Calculated properties

| compound | space group | theory | result | measured |
|---|---|---|---|---|
| rutile magnesium fluoride | P4₂/mnm, tetragonal | DFT (r2SCAN) | shear modulus 55 GPa; Young's modulus 141 GPa | shear modulus = 54.7 GPa (298 K, ultrasonic pulse superposition), Young's modulus = 114 GPa (polycrystal) |
| Ta₂HfB₇ | P2/m, monoclinic | DFT (r2SCAN) | volume 9.6 Å³/atom | - |